| Formula | Symmetry | Method | Remark | Result | lab value |
|---|---|---|---|---|---|
| orthorhombic Ba2ZrTiO6 | Amm2 | DFT-r2SCAN | - | V/N 14.1 Å3/atom | - |
| rhombohedral calcium uranate | - | DFT-r2SCAN | - | enthalpy of formation -3.48 eV/atom | formation enthalpy = -3.458 eV/atom (298 K) |
| RaCd2As2 | I4/mmm | r²SCAN+rVV10 | - | V/N 27.0 Å3/atom | - |
| LiOH | P4/nmm | r²SCAN+D4 | - | closest approach in energy of the top valence band to the next lower band around the VBM 0.00 eV; m_h* along the lightest direction 3.10 m0; m_h* along the heaviest direction 3.88 m0; energy separation to the next band at the valence band maximum 0.00 eV; maximum-to-minimum intralayer m_h* ratio 1.0; hole effective mass along the lightest in-plane direction 3.10 m0 | - |
| orthorhombic V2O5 (vanadium(V) oxide) | Cmcm | DFT-r2SCAN | - | V/N 14.8 Å3/atom | V2O5 (Pmmn): volume = 12.65 Å³/atom (diffraction) |
| orthorhombic AgMoO2(AsO4) | Pbca | DFT-r2SCAN | - | calculated density 4.92 g cm⁻³; decomposition energy (negative if stable) 39 meV atom⁻¹; E_coh per atom 4.59 eV/atom | - |
| orthorhombic LiAuS | Cmme | vdW-DF-cx | - | calculated density 6.95 g cm⁻³ | - |
| trigonal Ca3HgO4 | P-3m1 | r²SCAN+rVV10 | - | net magnetization 0.00 Bohr magnetons per atom | - |
| α-sodium hydroxide | Cmcm | r²SCAN, of the electrons alone, at long wavelengths | - | index of refraction (n) 1.494; linear birefringence 0.029 | refractive index = 1.472 (orthorhombic, at 589 nm, greatest principal value) |
| orthorhombic SrPbGeS4 | Ama2 | DFT-PBEsol | - | V/N 24.6 Å3/atom | - |
| SrPbO2 | R-3m | r²SCAN, of the electrons alone, at long wavelengths | - | index of refraction (n) 2.344; linear birefringence 0.154 | - |
| monoclinic Na3TaO4 (sodium orthotantalate) | C2/m | DFT-r2SCAN | - | high-frequency dielectric constant 3.07; min ω_opt(Γ) 54 1/cm; highest Γ-point phonon frequency including LO–TO splitting 779 1/cm | - |
| hexagonal YHS | P-6m2 | r²SCAN+D4 | - | effective mass of electrons 0.31 m0 | - |
| orthorhombic Cs2OsO4F2 | Cmc21 | DFT-r2SCAN | - | high-frequency dielectric constant 2.69; min ω_opt(Γ) 31 1/cm; highest Γ-point phonon frequency including LO–TO splitting 935 1/cm | - |
| Ba2SrWO6 | C2/m | DFT-HSE06 | - | calculated band gap 4.32 eV | - |
| NaMoO2(PO4) | P21/c | DFT-r2SCAN | - | enthalpy of formation -2.29 eV/atom | - |
| orthorhombic Cs4BaI6 | Immm | r²SCAN, of the electrons alone | - | linear birefringence 0.020; index of refraction (n) 1.798 | - |
| rhombohedral Li4Al2Si | R-3m | DFT-r2SCAN | - | calculated density 1.72 g cm⁻³; E_coh per atom 2.79 eV/atom; density of states at the Fermi level 0.214 per eV per atom | - |
| WS4 | C2 | r²SCAN+D4 | or more | electron effective mass in the heaviest direction 50 m0 | - |
| orthorhombic CsZnScS3 | Cmcm | DFT-r2SCAN | - | high-frequency dielectric constant 4.99 | - |
| tetragonal SrRhGeH | P4/nmm | DFT-r2SCAN | - | resistivity ρ at 300 K 28.6 μΩ cm | - |
| LuRuB2 | Pnma | r²SCAN, from the Fermi surface | - | mean free-carrier plasma frequency ω_pl 2.09 eV | - |
| InF3 | R-3c | the Bethe-Salpeter equation (on r²SCAN's bands) | - | BSE binding energy of the lowest singlet exciton 1.145 eV; energy spacing from the lowest singlet (S_1) to the first bright excitonic state 105 meV; first bright exciton's total oscillator strength 1.77 per nm³; lowest bright exciton oscillator strength for optimally polarised light 2.7 per nm³; energy of the lowest singlet exciton relative to the lowest triplet 248.7 meV | - |
| tetragonal Ta2WRu | P4/mmm | phonons alone in PBEsol, at 300 K | - | electron λ_mfp(300 K) 16.6 nm | - |